Computed values

[SCAN] rock-salt lead selenide (space group Fm-3m), at a pressure of 4 GPa: cell volume per atom = 27.3 A^3/atom; vs experiment: PbSe (Fm-3m) at ambient pressure: volume = 28.67 Å³/atom (298 K, diffraction)
[LDA] B2 rhodium aluminide (space group Pm-3m), at a pressure of 3 GPa: cell volume per atom = 12.7 A^3/atom
[LDA] tetragonal TaAl2 (space group I4/mmm): cell volume per atom = 15.9 A^3/atom
[PET-OMAD-S (machine-learned potential)] α-cristobalite silica: cell volume per atom = 14.9 A^3/atom; vs experiment: volume = 14.11 Å³/atom (10 K, diffraction)